Within MACE-MPA-0 (machine-learned potential), ScBa2Cu3O7 in Pmmm is found to have a formation energy from the elements of -1.89 eV/atom.
ordered SnS1.5Te0.5 in R-3m ([11-20] axis strained uniaxially by -2%) was studied in PBEsol, where its a-axis lattice constant equals 7.733 Å, its c lattice constant equals 17.81 Å, its crystallographic density Dx equals 5.050 g/cm³, its ⟨dNN⟩ equals 2.632 Å, its min. S–1NN distance equals 2.577 Å and its longest S–neighbour distance in the first coordination sphere equals 2.614 Å.
Within PBE, Ti2SrPbO6 in P4/mmm (at the lattice parameters of BaSrTi2O6) (remark: doubtful) is found to have a hole effective mass (harmonic mean over directions) of 1.512 m_0.
Within PBE, InLi7O4 in C2/m is found to have a B0 of 40 GPa.
Within LDA, CrFePd6 in I4mm (remark: doubtful: the run may have ended in a false, metastable or unconverged electronic or spin state) is found to have an a-axis lattice constant of 3.772 Å, a c lattice constant of 15.12 Å, a crystallographic density Dx of 11.52 g/cm³, a ⟨dNN⟩ of 2.649 Å, a min. Fe–1NN distance of 2.633 Å and a longest Fe–neighbour distance in the first coordination sphere of 2.682 Å.
PtZrS4 in P2/m was studied in LDA, where its volume equals 18.8 A^3/atom.
Within PBEsol, ordered In0.25Ga0.25Al0.5Sb in P3m1 (P3m1 atomic arrangement with 30% mixed pairs) is found to have a formation energy from the elements of -0.08 eV/atom.
Within PET-OMAD-S (machine-learned potential), HgPbSSe in Pmm2 (remark: without LO-TO splitting) is found to have a highest optical phonon frequency at Γ of 235 1/cm.
AlBN2 in P3m1 (-1% uniaxial strain along [11-20]) was studied in PBEsol, where its average transverse strain equals 0.248 %.
VTaO5 in Pm was studied in r²SCAN (remark: doubtful), where its average electron effective mass equals 1.39 m_0.
Within PBEsol, rutile vanadium dioxide ([001] axis strained uniaxially by -1.5%) is found to have an a-axis lattice constant of 4.559 Å, a c lattice constant of 2.765 Å, a crystallographic density Dx of 4.794 g/cm³, a ⟨dNN⟩ of 1.900 Å, a min. O–1NN distance of 1.900 Å and a longest O–neighbour distance in the first coordination sphere of 1.920 Å. In experiments on unstrained VO2 (C4 (rutile type), P42/mnm), the density is 4.65 g/cm³. In experiments on unstrained VO2 (rutile, P42/mnm), a = 4.53, c = 2.869 Å (tetragonal high-temperature phase).
Within PBEsol, face-centered cubic iridium is found to have a volume of 14.0 A^3/atom. When Ir (Fm-3m) is measured, the volume is 14.15 Å³/atom (diffraction).
W3NbO8 in Cm was studied in r²SCAN, where its volume equals 12.4 A^3/atom.
SnHfO4 in R-3m was studied in PBE, where its volume equals 11.2 A^3/atom.
CuNb3 in Pm-3m was studied in PET-OMat-S (machine-learned potential) (remark: without LO-TO splitting), where its highest optical phonon frequency at Γ equals 227 1/cm.
Within LDA, SbAlP2 in R3m is found to have a c44 of -23.92 GPa.
Within rev-vdW-DF2, W2NCl8 in P-1 (+1% biaxial strain parallel to (001)) is found to have a volume of 24.7 A^3/atom.
Within PET-OMAD-S+D3(BJ) (machine-learned potential), GaB4N3As2 in Cm is found to have a volume of 12.8 A^3/atom.
Within WC, ordered Ga0.75Al0.25P in P3m1 is found to have a calculated energy gap of 1.41 eV.
Within PBEsol+D3, a free-standing 2D crystal of InSb3Se6 is found to have a calculated Eg (direct) of 1.068 eV.
Within WC, La2CrO6 in I-42m (-1% biaxial strain in the (001) plane) (remark: doubtful) is found to have a hole effective mass (harmonic mean over directions) of 2.400 m_0.
GeSi2N4 in R3m (+3% [0001] uniaxial strain, lateral dimensions fixed) was studied in HSE03, where its calculated energy gap equals 3.33 eV.
Within r²SCAN, TaHfC2 in P2/m ([100] axis strained uniaxially by +2.4%) is found to have a DOS near EF (about ±0.4 eV) of 0.245 states/eV per atom.
Within PBE, Al2Cu5Pt in R-3m (4 GPa) is found to have a volume of 12.7 A^3/atom.